First-principles data

cesium sodium yttrium chloride (CsNa$_2$YCl$_6$) (space group R3) was studied in PBEsol (remark: without LO-TO splitting), where its ω$_{max}$(Γ) equals 265 cm-1.

MgBiSbF$_{12}$ (space group P1) was studied in PET-OMat-S+D3(BJ) (machine-learned potential), where its lowest optical phonon frequency at Γ (imaginary shown as negative) equals 65.33 cm-1.

Within Stillinger-Weber (force field), ordered Cd$_{0.25}$Zn$_{0.75}$Te (space group P$\bar{4}$m2) is found to have a lowest optical phonon frequency at Γ (imaginary shown as negative) of 48.48 cm-1.

NiAs-type magnesium selenide was studied in PBEsol+D4, where its lowest optical phonon frequency at Γ (imaginary shown as negative) equals 129.2 cm-1, its mean electronic dielectric constant ε$_∞$ equals 6.746, its directionally averaged long-wavelength refractive index equals 2.597 and its birefringence (n$_e$ − n$_o$) equals 0.003. Measurements on MgSe (rock salt, Fm-3m) find a refractive index of 2.44 (at 589 nm). Measurements on MgSe (rock-salt, Fm-3m) find an electronic permittivity of 5.95.

Within r2SCAN, CaHOBr (space group P63mc) (on the lattice of SrHOBr) is found to have a nearest-neighbor distance averaged over all atoms of 1.859 Å and an average distance from the Ca site to its 3 nearest neighbors of 2.485 Å.

Within B3LYP, W3MoS5Se3 (space group P3m1) (+0.8% uniaxial strain along [11-20]) is found to have a theoretical E$_g$ (direct) of 1.854 eV.

hcp Ir (space group P63/mmc) (+1.2% biaxial strain in the (11-20) plane) was studied in PBEsol, where its cell volume per atom equals 14.4 Å^3/atom. In experiments on unstrained Ir (Fm-3m), the volume is 14.15 Å³/atom (diffraction).

Within PBEsol, lead silicide (Pb$_3$Si$_2$) (space group R$\bar{3}$m) (remark: without LO-TO splitting) is found to have an ω$_{max}$(Γ) of 418 cm-1.

Within rigid-ion Morse (force field), magnesium zinc oxide (MgZn$_2$O$_3$) (space group P3m1) ((0001)-plane biaxial strain: +4.5%) is found to have a strain energy E$_s$ of 33.74 meV/atom and an average of the two in-plane principal stresses (tension taken as positive) of 9.741 GPa.

titanium niobium vanadium nitride (Ti$_2$Nb$_2$VN$_5$) (space group P3m1) was studied in WC, where its DOS within ~0.2 eV of E$_F$ equals 0.517 states/eV per atom.

Within CHGNet 0.3.0 (machine-learned potential), Cu2MnSnS4 (space group I-4) (remark: not the ground state) is found to have a cell volume per atom of 20.6 Å^3/atom.

scandium silver telluride (ScAgTe$_2$) (space group P$\bar{4}$2$_1$m) was studied in MS-B86bl, where its formation energy per atom equals -0.83 eV per atom.

Within r²SCAN+SOC, Ta3ZrW2 (space group P4/mmm) (+1% uniaxial strain along [001]) is found to have a DOS within ~0.2 eV of E$_F$ of 0.907 states/eV per atom, a strain energy E$_s$ of 0.947 meV/atom and a σ (uniaxial, tension positive) of 1.789 GPa.

Ag$_2$CdSiSSe$_3$ (space group Cm) ((001)-plane biaxial strain: +2%) was studied in HSE12 (remark: without LO-TO splitting), where its ω$_{max}$(Γ) equals 479 cm-1.

the Nb-V-Ir compound NbVIr$_2$ (space group P4/mmm) was studied in PBEsol, where its lowest optical phonon frequency at Γ (imaginary shown as negative) equals 95.99 cm-1.

Within r2SCAN, Hg3Zn2Te5 (space group I-4m2) is found to have a lattice constant a of 4.509 Å, a lattice parameter c of 32.04 Å, a theoretical density of 6.986 g/cc and a nearest-neighbor distance averaged over all atoms of 2.736 Å.

Within PBEsol+DMFT, Mn2FeSn (space group F-43m) is found to have a largest local d moment surviving at long times in the paramagnet of 3.467 μ_B and a largest equal-time local magnetic moment of any d shell of 3.639 μ_B.

Within PBEsol, CaSiSeO$_6$ (space group P312) (keeping the CaGeSeO$_6$ lattice) is found to have a static ε$_r$ of 11.2.

Within r2SCAN, Ge4SSe2Te (space group P2/m) is found to have a theoretical bandgap of 0.00 eV.

Within PBEsol, Ga$_4$AlN$_2$As$_3$ (space group R3m) is found to have a lowest optical phonon frequency at Γ (imaginary shown as negative) of 44.31 cm-1.

Within HSE03+SOC, francium lutetium oxide (FrLuO$_2$) (space group P6$_3$/mmc) is found to have a theoretical E$_g$ (direct) of 3.988 eV.

rubidium beryllium phosphide (RbBeP) (space group P$\bar{6}$m2) was studied in DD-RSH-CAM, where its theoretical bandgap equals 1.92 eV.

PdPtNi$_2$GeSi (space group P4mm) (-1.6% [110] uniaxial strain) was studied in MACE-MPA-0 (machine-learned potential), where its lowest optical phonon frequency at Γ (imaginary shown as negative) equals 80.38 cm-1.

SiSn (space group P-6m2) (at 1 GPa) was studied in MS2, where its theoretical bandgap equals 0.60 eV.